Formula & Symmetry & Case & observed & Theory & Remark & Result \\
\hline
CaLaAg$_4$Ge$_4$ & C2/m & - & - & PBE & - & enthalpy of formation -0.4 eV atom⁻¹ \\
BiFeO$_3$ & R3c & at p = 5 GPa & BiFeO3 (perovskite): saturation moment per atom = 0.01 μB (in a saturating field, 5 K, weak ferromagnetism of canted antiferromagnet, epitaxial film, SQUID magnetometry) & HSE03 & - & magnetic moment per atom 0.0 Bohr magnetons per atom \\
Hf$_4$VC$_5$ & I4/mmm & - & - & PBEsol & - & mean density of states in a window of roughly ±0.2 eV centred on E$_F$ 0.281 states/eV per atom \\
β-GaSe & P6$_3$/mmc & - & smallest direct gap = 1.97 eV (powder, diffuse reflectance) & HSE06@PBE & - & calculated minimum vertical band gap 1.548 eV \\
Rb$_2$KAlF$_6$ & Fm$\bar{3}$m & - & - & revPBE+D3(BJ) & - & volume 17 Å3/atom \\
ordered Sn$_{0.5}$Si$_{0.5}$C & P$\bar{4}$m2 & biaxial ε$_∥$ = +1.6%, (001) plane & - & MACE-MPA-0 (machine-learned potential) & - & strain energy 4.557 meV/atom; direction-averaged in-plane stress σ$_{ip}$ (positive for tension) 3.387 GPa \\
NbS2 & - & sheet, +1% biaxial strain in its plane & - & PBEsol & without LO-TO splitting & highest optical phonon frequency at Γ 380 cm-1 \\
Sc4GaN5 & C2/m & -2% biaxial strain in the (100) plane & - & PBE & - & longest Ga–neighbour distance in the first coordination sphere 2.291 Å; out-of-plane strain ε$_⊥$ for the (100) orientation 1.236 % \\
Y & R-3m & at 6 GPa & - & PBEsol & - & mean density of states in a window of roughly ±0.2 eV centred on E$_F$ 1.246 states/eV per atom; H − H$_{hcp}$ -19.61 meV/atom \\
wurtzite ZnO & P63mc & at 10 GPa & ZnO (P63mc) at ambient pressure: volume = 11.90 Å³/atom (298 K, diffraction) & LDA & - & volume 11 Å3/atom \\
ScTaO$_4$ & P$\bar{4}$m2 & - & - & HSE06 & - & calculated band gap 4.0 eV \\
Sb$_2$TaNbS$_8$ & - & free-standing 2D crystal & - & PBE & - & work function φ 5.6 eV \\
lithium niobate-type ZnGeO$_3$ & - & biaxial ε$_∥$ = -1%, (0001) plane & - & PBEsol & - & volume 9 Å3/atom \\
ZrRuPtSi$_2$ & I$\bar{4}$m2 & - & - & PBE & - & lowest zone-centre optic mode frequency (negative when imaginary) 103.5 cm-1 \\
hcp Ag & - & biaxial ε$_∥$ = -0.75%, (0001) plane & - & SCC-DFTB (tight binding) & - & mean density of states in a window of roughly ±0.2 eV centred on E$_F$ 0.346 states/eV per atom; average v$_F$ 11.42 10⁵ m/s; strain energy 0.901 meV/atom; direction-averaged in-plane stress σ$_{ip}$ (positive for tension) -1.031 GPa \\
CuPt-type In$_{0.5}$Ga$_{0.5}$P & - & at p = 1.5 GPa & - & PET-OMat-S+D3(BJ) (machine-learned potential) & - & volume 22 Å3/atom \\